Computed values

compound  space group  case  expt.  functional  remark  calculated E$_{g}$ [eV]
antifluorite magnesium silicide  -  ε$_{biax}$ = -2.4% in the (001) plane, all other strains zero  unstrained Mg2Si (anti-fluorite, Fm-3m): band gap 0.78 eV  DFT (LDA)  -  0.0
layered lithium cobalt oxide  R-3m  -  -  DFT-PBEsol  doubtful  1.0
YRbS$_{2}$  R-3m  ε$_{biax}$ = -2% in the (0001) plane  YRbS2 (R-3m): band gap 4.04 eV (doped, band edge in photoluminescence excitation)  HSE06@PBE  -  3.2
zinc-blende AlP  F-43m  -  band gap 2.41 eV (adamantine, 300 K)  HSE06@PBE  -  2.3
ZnKAs  P6$_{3}$/mmc  +1.5% uniaxial strain parallel to [0001]  -  HSE06@PBE  -  1.2
strontium hydride  Fm-3m  -  -  HSE06@PBE  -  1.7
K2Mg2SbP  Imma  -  -  DFT-HSE06  -  2.3
c-boron phosphide  -  under 10 GPa pressure  BP (zinc blende, F-43m) at ambient pressure: band gap 2.0 eV  DFT-r2SCAN  -  1.4
V$_{2}$LuLaO$_{8}$  I-4m2  -  -  DFT-HSE06  -  4.4
NbTaC  P3m1  SL with (m, n) = (1, 1)  -  DFT-r2SCAN  -  0.0
rocksalt magnesium oxide  -  [001]–[110] shear strain: +4.5%  unstrained MgO (Fm-3m): band gap 8.0 eV (probably optical gap)  GW (G₀W₀@PBE)  -  7.0
cubic strontium fluoride  Fm-3m  ε$_{biax}$ = -1.2% in the (001) plane  -  DFT-PBEsol  -  6.9
hexagonal vanadium disilicide  -  -  band gap 0 eV (a metal, no gap)  DFT-PBEsol  -  0.0
C  R-3m  -  C (phase not stated): band gap 5.3 eV  optB88-vdW  -  0.0
rock-salt SrSe  Fm-3m  +4.5% shear strain between [001] and [110]  unstrained SrSe (NaCl type, Fm-3m): optical gap 3.73 eV (300 K, absorption edge)  HSE06@PBE  -  3.0
VHfN$_{2}$  R3m  -  -  DFT-HSE06  -  0.0